First-principles data

In experiments on ZrSi2 (Cmcm) at ambient pressure, the band gap is 0 eV (metallic, no gap). MS-PBEl predicts that ZrSi2 (space group Cmcm) (at 6 GPa) has a calculated E_g of 0.00 eV. HSE06 predicts that Al4P3Sb (space group Amm2) has a calculated E_g of 1.00 eV. r²SCAN-L gives α′-Ag3In (+1.12% [001]/[110] shear strain) a calculated E_g of 0.00 eV. r²SCANh predicts that Zn7SeTe6 (space group R3m) has a calculated E_g of 1.76 eV. DD-r²SCANH gives CsRbBr2 (space group P4/mmm) (constrained to the CsRbCl2 lattice) a calculated E_g of 7.49 eV. As measured, unstrained HfN (Fm-3m) has a band gap of 0 eV (a metal, no gap). r²SCAN predicts that B1 hafnium(III) nitride (uniaxial strain ∥ [111]: +2.4%, transverse dimensions constant) has a calculated E_g of 0.00 eV. In the lab, CuPS3 (P42/mnm) shows a band gap of 2.2 eV (298 K, UV-vis diffuse reflectance). PBEsol+U predicts that CuPS3 (space group P42/mnm) has a calculated E_g of 1.31 eV. r²SCAN predicts that Zn8SeTe7 (space group P-42m) has a calculated E_g of 1.70 eV.